Task: estimate the GGA-PBE result for WGeSi [I4mm, No. 107].
Answer: average DOS within approximately ±0.2 eV of the Fermi level 0.176 states/eV per atom, average band velocity magnitude at E_F 4.771 10⁵ m/s, direction-averaged ω_p 2.743 eV, intraband plasma frequency ω_p (E ∥ ab) 2.549 eV, Drude plasma energy ħω_p along the c axis 3.096 eV and (ρλ)_avg over directions 43.59 10⁻¹⁶ Ω m²

Task: estimate the LDA result for CuS [P63/mmc, No. 194].
Answer: average DOS within approximately ±0.2 eV of the Fermi level 0.667 states/eV per atom and average band velocity magnitude at E_F 4.934 10⁵ m/s

Task: estimate the LDA result for IrCuAl2 [P4/mmm] (on the lattice of NiCuAl2).
Answer: average DOS within approximately ±0.2 eV of the Fermi level 0.233 states/eV per atom and average band velocity magnitude at E_F 7.808 10⁵ m/s

Q: What does r²SCAN give for LiCu2P2 [I4/mmm, No. 139]?
A: The average DOS within approximately ±0.2 eV of the Fermi level is 0.185 states/eV per atom, the direction-averaged ω_p is 4.903 eV, the intraband plasma frequency ω_p (E ∥ ab) is 4.840 eV, the Drude plasma energy ħω_p along the c axis is 5.027 eV, the (ρλ)_avg over directions is 17.21 10⁻¹⁶ Ω m² and the ρλ perpendicular to the c-axis is 17.57 10⁻¹⁶ Ω m².

Task: estimate the GGA-PBEsol result for WC-type NbN.
Answer: average DOS within approximately ±0.2 eV of the Fermi level 0.118 states/eV per atom, direction-averaged ω_p 1.685 eV, intraband plasma frequency ω_p (E ∥ ab) 1.782 eV, (ρλ)_avg over directions 56.60 10⁻¹⁶ Ω m², ρλ perpendicular to the c-axis 50.82 10⁻¹⁶ Ω m² and ρλ along the c-axis 73.25 10⁻¹⁶ Ω m²
Measurements on NbN (Fm-3m) find a plasma energy of 10.6 eV (film, ellipsometry) and a plasma energy of 9.15 eV (film, Drude-Lorentz fit to a published dielectric function).

Q: What does GGA-PBEsol give for hcp Y [P63/mmc]?
A: The average DOS within approximately ±0.2 eV of the Fermi level is 1.940 states/eV per atom, the average band velocity magnitude at E_F is 2.805 10⁵ m/s, the direction-averaged ω_p is 4.159 eV, the intraband plasma frequency ω_p (E ∥ ab) is 3.490 eV, the Drude plasma energy ħω_p along the c axis is 5.247 eV and the (ρλ)_avg over directions is 9.884 10⁻¹⁶ Ω m².

Q: What does r²SCAN give for NaTl-type LiZn [Fd-3m]?
A: The average DOS within approximately ±0.2 eV of the Fermi level is 0.292 states/eV per atom and the average band velocity magnitude at E_F is 10.64 10⁵ m/s.

Q: What does r²SCAN give for CaSn2Ge2 [P-3m1, No. 164]?
A: The average DOS within approximately ±0.2 eV of the Fermi level is 0.270 states/eV per atom.

Task: estimate the rSCAN result for LuAg2 [I4/mmm, No. 139].
Answer: average DOS within approximately ±0.2 eV of the Fermi level 0.337 states/eV per atom and average band velocity magnitude at E_F 6.745 10⁵ m/s

Q: What does LDA give for ordered Ta0.5Nb0.5Mo [P2/m, No. 10]?
A: The average DOS within approximately ±0.2 eV of the Fermi level is 0.634 states/eV per atom and the average band velocity magnitude at E_F is 6.421 10⁵ m/s.

Q: What does GGA-PBE give for Ir (at 5 GPa)?
A: The average DOS within approximately ±0.2 eV of the Fermi level is 0.879 states/eV per atom, the average band velocity magnitude at E_F is 8.143 10⁵ m/s, the direction-averaged ω_p is 10.86 eV and the (ρλ)_avg over directions is 3.649 10⁻¹⁶ Ω m².
Experimentally, Ir (Fm-3m) has a product of resistivity and mean free path of 3.8 10⁻¹⁶ Ω m² (film, 295 K, by Fuchs' model, Fuchs-Sondheimer fit of resistivity against thickness).

Q: What does vdW-DF-C09 give for SrAl2Si2 [P-3m1, No. 164]?
A: The average DOS within approximately ±0.2 eV of the Fermi level is 0.141 states/eV per atom.

Q: What does GGA-PBEsol give for AlB2-type TiB2 [P6/mmm]?
A: The average DOS within approximately ±0.2 eV of the Fermi level is 0.126 states/eV per atom, the direction-averaged ω_p is 3.625 eV, the intraband plasma frequency ω_p (E ∥ ab) is 3.720 eV, the Drude plasma energy ħω_p along the c axis is 3.428 eV, the (ρλ)_avg over directions is 22.51 10⁻¹⁶ Ω m² and the ρλ perpendicular to the c-axis is 20.85 10⁻¹⁶ Ω m².

Task: estimate the GGA-PBEsol result for L1₂-ordered Pt3Ag (remark: doubtful).
Answer: average DOS within approximately ±0.2 eV of the Fermi level 0.909 states/eV per atom

Q: What does r²SCAN give for hcp Cd [P63/mmc, No. 194]?
A: The average DOS within approximately ±0.2 eV of the Fermi level is 0.205 states/eV per atom, the average band velocity magnitude at E_F is 14.98 10⁵ m/s, the direction-averaged ω_p is 7.958 eV, the intraband plasma frequency ω_p (E ∥ ab) is 7.849 eV, the Drude plasma energy ħω_p along the c axis is 8.170 eV and the (ρλ)_avg over directions is 12.47 10⁻¹⁶ Ω m².

Q: What does SCC-DFTB (tight binding) give for β-tin Si?
A: The average DOS within approximately ±0.2 eV of the Fermi level is 0.403 states/eV per atom, the average band velocity magnitude at E_F is 10.90 10⁵ m/s and the total energy per atom referenced to the hexagonal diamond (lonsdaleite) phase is 398.0 meV/atom.

Task: estimate the AM05 result for ordered W0.6Mo0.4 [I4/mmm, No. 139].
Answer: average DOS within approximately ±0.2 eV of the Fermi level 0.504 states/eV per atom

Q: What does LDA give for gamma-MoC [P-6m2, No. 187] (-0.75% uniaxial strain along [11-20])?
A: The average DOS within approximately ±0.2 eV of the Fermi level is 0.208 states/eV per atom and the average band velocity magnitude at E_F is 5.767 10⁵ m/s.

Q: What does r²SCAN give for Ta3TiC4 [P4/mmm, No. 123]?
A: The average DOS within approximately ±0.2 eV of the Fermi level is 0.308 states/eV per atom.

Q: What does r²SCAN give for C54 TiSi2 [Fddd] (at 2 GPa)?
A: The average DOS within approximately ±0.2 eV of the Fermi level is 0.339 states/eV per atom, the direction-averaged ω_p is 5.372 eV and the (ρλ)_avg over directions is 11.97 10⁻¹⁶ Ω m².
In experiments on TiSi2 (Fddd) at ambient pressure, the plasma energy is 4.2 eV (optical).

Task: estimate the WC result for body-centered tetragonal In.
Answer: average DOS within approximately ±0.2 eV of the Fermi level 0.445 states/eV per atom, average band velocity magnitude at E_F 15.21 10⁵ m/s, direction-averaged ω_p 10.71 eV, intraband plasma frequency ω_p (E ∥ ab) 10.83 eV, Drude plasma energy ħω_p along the c axis 10.45 eV and (ρλ)_avg over directions 6.880 10⁻¹⁶ Ω m²
In experiments on it, the plasma energy is 10.9 eV (unrestricted Drude plus two-Lorentz fit).

Task: estimate the PBE+D3(BJ) result for MgAlSi [P4/nmm, No. 129].
Answer: average DOS within approximately ±0.2 eV of the Fermi level 0.357 states/eV per atom

Q: What does revPBE give for TiNi [P4/nmm]?
A: The average DOS within approximately ±0.2 eV of the Fermi level is 1.184 states/eV per atom and the average band velocity magnitude at E_F is 2.266 10⁵ m/s.

Q: What does r²SCAN give for B2 CuZn?
A: The average DOS within approximately ±0.2 eV of the Fermi level is 0.235 states/eV per atom, the average band velocity magnitude at E_F is 13.40 10⁵ m/s, the Voigt–Reuss–Hill shear modulus is 41.04 GPa, the isotropic Young's modulus in the Voigt–Reuss–Hill (VRH) scheme is 111.7 GPa, the elastic constant C11 is 145.3 GPa and the elastic constant C12 is 127.9 GPa.
Experiment gives it a shear modulus of 36.9 GPa (298 K, Hill average of single-crystal elastic constants, ultrasonic), a C11 of 129.1 GPa (experiment) and a C12 of 109.7 GPa (experiment). Experiment gives CuZn (bcc) a Young's modulus of 98.067 GPa (polycrystal).